Formula  Space group  System  Theory  Calculated band-gap energy [eV]  measured
CdSnS2  R3m  +0.75% uniaxial strain along [1-100]  LDA  0.6  -
Sr2MnVO6  Pmm2  at the lattice parameters of Ba2MnVO6  HSE06  0.0  -
Ni4AuCuSn2  R-3m  +1.5% (0001) biaxial strain  r2SCAN  0.0  -
Pt2Si3C3Sn2  P3m1  -  r2SCAN  0.0  -
RhCo4Ag  P-6  +4.5% biaxial strain in the (10-10) plane  PBEsol  0.0  -
TiSi4C5  R3m  -  r2SCANh  1.8  -
Au2AlSn  P-6m2  -0.75% uniaxial strain along [0001]  PW91  0.0  -
GaAlAsSb  P3m1  +1% biaxial strain in the (0001) plane  HSE06@PBE  0.8  -
IrRhAg6  P-6m2  -  vdW-DF2  0.0  -
Fe2Ru3Ni3  Pmmm  +2.4% uniaxial strain along [010]  r2SCAN  0.0  -
Y3LuO6  R3  +1.2% (0001) biaxial strain  PBEsol  4.1  -
KLaRu2O6  Amm2  +4.5% biaxial strain in (001), no Poisson relaxation  r2SCAN+rVV10  0.0  -
hafnium silicon telluride  P4/nmm  uniaxially strained by +1.5% along [110]  LDA  0.0  -
SrCaTi2O6  P4/mmm  -  HSE06  3.3  -
pyrite-type SnO2  Pa-3  -  HSE06@PBE  2.1  SnO2 (phase not stated): band gap = 3.6 eV (bulk, approximate)
Nb2MnB2  P4/mbm  ISPIN = 1  TPSS  0.0  -
Mg2GeO4  P-3m1  +1.6% uniaxial strain along [11-20], other dimensions held  r2SCAN  4.2  Mg2GeO4 (spinel, Fd-3m): optical gap = 5.1 eV (film, spectroscopic ellipsometry)
Al4PSbAs2  I-4  +0.8% (001) biaxial strain  revPBE+D3(BJ)  1.2  -
TaCrAlC  P-3m1  -  PBEsol  0.0  -
In2TeSe  -  2D sheet, -1% in-plane uniaxial strain perpendicular to the shortest lattice vector  HSE06  1.9  -
Sn4SeS3  Pm  -  r2SCAN  0.8  SnS0.75Se0.25 (alloy, orthorhombic, Pnma): smallest direct gap = 1.2 eV (film, UV-Vis transmission)
4H-silicon carbide  -  uniaxially strained by +2.4% along [1-100]  PBEsol  1.9  unstrained SiC (4H, P63mc): band gap = 3.23 eV (approximate)
SiGe  P63mc  -4.5% biaxial strain in (0001), no Poisson relaxation  PBE0  1.3  Si0.5Ge0.5 (alloy, amorphous): optical gap = 1.43 eV (film, hydrogenated a-Si,Ge:H, about 50 at.% Ge, magnetron sputtered, Tauc plot)
barium orthotitanate  I4/mmm  -  HSE06  3.2  -
KZn2BO3Cl2  R32  -  PBEsol  3.8  optical gap = 6.42 eV (UV absorption edge)
InAlN2  P3m1  +0.5% (0001) biaxial strain  PBE  1.0  Al0.5In0.5N (alloy, wurtzite, P63mc): optical gap = 2.56 eV (film, sputtered on sapphire, degenerate n-type 10^20-10^21 cm-3, Burstein-Moss shifted)
Cd3ZnS4  P-43m  under 6 GPa  PBEsol0  3.1  -
ZnB2I8  P-3m1  -  HSE06@PBE  1.1  -
TiWO5  Pmm2  +1.6% axial strain along [010] at fixed cross-section  LDA  0.1  -
Cs2Ge2Cl3Br3  P-4m2  -  HSE06@PBE  1.0  -
lead metastannate  Amm2  -  HSE06  2.1  PbSnO3 (Fd-3m): band gap = 2.8 eV (powder, UV-vis diffuse reflectance)
PbTl2GeTe2  -  2D sheet  PBE  0.0  -